First-principles data

With DFT-r2SCAN, we obtain for Ti4InB4C [R3m] a volume of 11.0 Å3/atom.

With DFT-r2SCAN, we obtain for BaOI [R-3m] a volume of 30.1 Å3/atom.

Calculations on BaLa2Se4 (barium lanthanum selenide) [I-42d] with DFT-HSE06 yield a calculated energy gap of 2.57 eV.

Calculations on LaRuH5 (lanthanum ruthenium hydride) [Immm] with strained cells' levels (r2SCAN, without spin-orbit coupling) yield a hole deformation potential of 1.8 eV.

Calculations on RbKNa2Te4 (rubidium potassium sodium telluride) [P-6m2] with DFT-r2SCAN yield a density ρ of 3.54 g/cc, an E_hull (compound itself excluded from the hull) of 55 meV/atom and a crystal binding energy relative to isolated atoms of 2.52 eV/atom.

Calculations on the Zr-Pd-In compound ZrPdIn [P-62m] with r2SCAN+rVV10 yield a density ρ of 9.00 g/cc, an E_hull (compound itself excluded from the hull) of -23 meV/atom, a crystal binding energy relative to isolated atoms of 5.04 eV/atom and a density of states at the Fermi level of 0.48 per eV per atom.

With DFT-PBE, we obtain for Tl2PtHfS4 (thallium platinum hafnium sulfide) [I4/mcm] a maximum eigenvalue of the hole effective-mass tensor of 1.34 m_0, a hole DOS mass of 1.52 m_0, a VB1–VB2 splitting at the VBM of 0.57 eV, a minimum energy spacing between the highest and second-highest valence bands near the band edge of 0.17 eV, an electron–hole directional contrast of 2.9 and an average effective mass of the heavier carrier of 0.91 m_0.

Calculations on CsRbSnO3 (cesium rubidium tin oxide) [C2/c] with DFT-r2SCAN yield a density ρ of 5.13 g/cc, an E_hull (compound itself excluded from the hull) of 9 meV/atom and a crystal binding energy relative to isolated atoms of 3.95 eV/atom.

Calculations on Ca2C6Te [P-3m1] (wavelength: 633, thickness: 10) with PBE, from the optical spectrum yield a free-carrier plasma frequency ωp of 4.17 eV.

With DFT-PBEsol, we obtain for a (310) slab of AgSn3P4 (silver tin phosphide) [Pm-3m] a surface energy per unit area of 0.63 J/m².

With r2SCAN+rVV10, we obtain for AlSI [Pca2_1] a volume of 30.7 Å3/atom.

With DFT-r2SCAN, we obtain for K3VSe4 [I-43m] a density ρ of 3.21 g/cc and a crystal binding energy relative to isolated atoms of 3.39 eV/atom.

Calculations on La3In3SnTe7 (lanthanum indium tin telluride) [R3] with r2SCAN+rVV10 yield a ΔHf of -1.07 eV/atom.

Calculations on the Co-Rh-Al compound CoRhAl2 [Fm-3m] with DFT-PBEsol yield a calculated energy gap of 0.00 eV.

Calculations on LaIBr2 [P2_1/m] with r2SCAN+rVV10 yield a magnetic moment of 0.00 μ_B/atom.

With DFT-r2SCAN, we obtain for Rb2HgF4 (rubidium mercury fluoride) [I4/mmm] an ε_inf of 2.37, a wavenumber of the softest optical phonon of -15 1/cm and a highest Γ-point phonon frequency including LO–TO splitting of 424 1/cm.

With DFT-HSE06, we obtain for lead(II) oxide [R3m] a calculated energy gap of 1.31 eV. Experimentally, PbO (P4/nmm) has a band gap of 1.94 eV (300 K, optical absorption).

With DFT-r2SCAN, we obtain for the Na-Ga-Al compound NaGa2Al2 [P4/nmm] a density ρ of 3.63 g/cc, an E_hull (compound itself excluded from the hull) of 45 meV/atom, a crystal binding energy relative to isolated atoms of 2.92 eV/atom and a density of states at the Fermi level of 0.16 per eV per atom.

Calculations on TlIn(BO3)2 [R-3] with DFT-r2SCAN yield an ion-clamped dielectric constant (r²SCAN) of 3.88.

With r2SCAN+rVV10, we obtain for CeCl2F6 [I-42m] a principal component of the electric field gradient at the chlorine nucleus of 77.03 10²¹ V/m², an asymmetry parameter of the electric field gradient at the chlorine site of 0.04, a ³⁵Cl nuclear quadrupole resonance frequency of 76.10 MHz and a ³⁵Cl nuclear quadrupole coupling constant of 152.17 MHz.

With DFT-r2SCAN, we obtain for CaAl2Ge2 (calcium aluminum germanide) [P-3m1] a magnetic moment of 0.00 μ_B/atom.

With DFT-HSE06, we obtain for SnGeI4 [P2/c] a calculated energy gap of 1.73 eV.

With DFT-PBE, we obtain for Ba3CrN3 (barium chromium nitride) [P6_3/m] a ħω_p (minimum over directions) of 0.36 eV, a largest principal plasma frequency of 2.02 eV, an rms electron velocity at the Fermi level of 3.18 10⁵ m/s, a product of bulk resistivity and electron mean free path of 117.6 10⁻¹⁶ Ω m², a ρλ along the best axis of 42.7 10⁻¹⁶ Ω m² and a product of bulk resistivity and mean free path along the least favourable axis of 962.2 10⁻¹⁶ Ω m².

With DFT-HSE06, we obtain for CsRb3NaH5 [P4/nmm] a calculated smallest direct gap of 3.91 eV.

Calculations on RbScSe2 (rubidium scandium selenide) [R-3m] with r2SCAN+rVV10 yield a density ρ of 4.42 g/cc, an E_hull (compound itself excluded from the hull) of -80 meV/atom and a crystal binding energy relative to isolated atoms of 4.48 eV/atom.

Calculations on Cs7AuC58 (cesium gold carbide) [P2/m] (wavelength: 633, thickness: 10) with DFT-r2SCAN yield a CIE a* of 35, a b* value of -1, a chroma of 35, a fraction of incident solar radiation absorbed by a flat surface of 60 %, a luminous transmittance in daylight (10 nm film) of 93 % and a width of the photon-energy range with indefinite permittivity of 1.21 eV.

Calculations on lithium peroxide [Cmce] with DFT-r2SCAN yield an E_hull (compound itself excluded from the hull) of 56 meV/atom.

With DFT-HSE06, we obtain for ilmenite-type LiAsO3 [R-3] a magnetic moment of 0.00 μ_B/atom.

Calculations on NaCu2Se2 (sodium copper selenide) [P4_2/m] with r2SCAN+rVV10 yield a ΔHf of -0.51 eV/atom.

Calculations on K2PdTe (potassium palladium telluride) [Cmcm] with DFT-r2SCAN yield an ε_inf of 6.18.

With DFT-r2SCAN, we obtain for KFeSe2 (potassium iron selenide) [C2/m] an electron effective mass for density of states calculations of 8.006 m_0, a smallest principal value of the conduction-band effective mass tensor of 2.376 m_0, a m*e along the heaviest axis of 19.137 m_0, a splitting between the lowest and next conduction bands at the conduction band minimum of 0.04 eV, a hole DOS mass of 2.505 m_0 and a smallest principal effective mass of holes of 0.741 m_0.

Calculations on LiHg2Cd [Cmcm] with PET-OMAD, Reuss's bound at 300 K (on a structure that the potential relaxed and DFT didn't) yield a bulk modulus in the Reuss approximation at room temperature computed with a machine-learned force field of 40 GPa.